GW (G0W0 from PBEsol) predicts that Sn4Se3SC4N4F4 (space group Pm) (+1.5% biaxial strain in the (001) plane) has a calculated band gap of 3.8 eV. GW (G0W0 from PBE) gives Rb5AgO2Te (space group P4/mmm) a calculated band gap of 2.4 eV. optB88-vdW predicts that CoB (space group Pnma) (+3% shear strain between [100] and [010]) has a calculated band gap of 0.0 eV. Measurements on unstrained CoB (Pnma) find a band gap of 0 eV (a metal, no gap). PBEsol+SOC gives Al<sub>2</sub>BaO<sub>8</sub>V<sub>2</sub> (space group P-3, no. 147) a calculated band gap of 0.0 eV. MS0 predicts that HfZr2Mn3 (space group P-3m1) (no spin) has a calculated band gap of 0.0 eV. r²SCAN+rVV10 predicts that S<sub>2</sub>Se<sub>4</sub>Sn<sub>2</sub>V (space group C2/m, no. 12) has a calculated band gap of 0.0 eV. WC gives CdPt<sub>2</sub>Sc (space group P4/mmm, no. 123) a calculated band gap of 0.0 eV. HISS predicts that Ba<sub>2</sub>CuPt (space group R3m, no. 160) (-2.25% biaxial strain parallel to (0001)) has a calculated band gap of 0.0 eV. HISS gives GeHfIrMn (space group F-43m, no. 216) a calculated band gap of 1.5 eV. QSGW predicts that BiO<sub>7</sub>SbSi<sub>2</sub> (space group C2, no. 5) has a calculated band gap of 4.6 eV. r²SCAN-L gives AgCaSe<sub>2</sub> (space group P4/mmm, no. 123) a calculated band gap of 0.0 eV. GGA-PBEsol predicts that InNi<sub>2</sub>Y (space group P6<sub>3</sub>/mmc, no. 194) has a calculated band gap of 0.0 eV. DD-RSH-CAM gives GaInLi<sub>2</sub>Se<sub>4</sub> (space group I-42m, no. 121) a calculated band gap of 2.0 eV. GW (G0W0 from r²SCAN) predicts that C<sub>8</sub>H<sub>18</sub>N<sub>2</sub>O<sub>4</sub> (space group C2/m, no. 12) (at p = 4 GPa) has a calculated band gap of 7.8 eV. LDA gives rock-salt TaC (space group Fm-3m) (+1.6% uniaxial strain along [110]) a calculated band gap of 0.0 eV. r²SCANh predicts that OSe<sub>2</sub>SiSr (space group P2<sub>1</sub>2<sub>1</sub>2<sub>1</sub>, no. 19) has a calculated band gap of 4.5 eV. r²SCAN predicts that Ge<sub>2</sub>Hf<sub>3</sub> (space group P4/mbm, no. 127) (-3.6% biaxial strain parallel to (001)) has a calculated band gap of 0.0 eV. In experiments on unstrained Ge2Hf3 (P4/mbm), the band gap is 0 eV (metallic, no gap). HSE gives In4SnC2Se (space group P-6m2) a calculated band gap of 0.0 eV. HSE12s predicts that AlInLa<sub>2</sub>O<sub>6</sub> (space group R-3, no. 148) has a calculated band gap of 6.2 eV. LDA predicts that Au<sub>2</sub>Mo<sub>3</sub> (space group I4/mmm, no. 139) (lattice fixed to that of Nb<sub>3</sub>Au<sub>2</sub>) has a calculated band gap of 0.0 eV. HSE06+D3(BJ) predicts that C7H5F2NO (space group P21) (at 6 GPa) has a calculated band gap of 4.3 eV. r²SCAN+rVV10 gives LaO<sub>8</sub>Ta<sub>2</sub>Y (space group P2, no. 3) a calculated band gap of 4.4 eV. rev-vdW-DF2 predicts that SSeSnZn (space group P6<sub>3</sub>mc, no. 186) has a calculated band gap of 0.7 eV. HSE gives AsSbY<sub>2</sub> (space group P3m1, no. 156) (at p = 6 GPa) a calculated band gap of 0.0 eV.